Calculated properties

## InGaN2 in R3m, (11-20) face, 10.2 Å thin film
HSE06@PBE results
theoretical band-gap energy: 1.40 eV
experiment: In0.5Ga0.5N (alloy, wurtzite, P63mc): band gap 1.75 eV (film, 295 K, optical absorption)

## GaAlNAs in P3m1, substitutional P on the As site (PAs), 1 out of 9
PBEsol results
unit-cell edge length a: 3.560 angstrom
unit-cell edge length c: 5.964 angstrom
average distance from the impurity site to the 4 nearest atoms: 2.303 angstrom
volumetric strain based on volume per atom: -0.743 %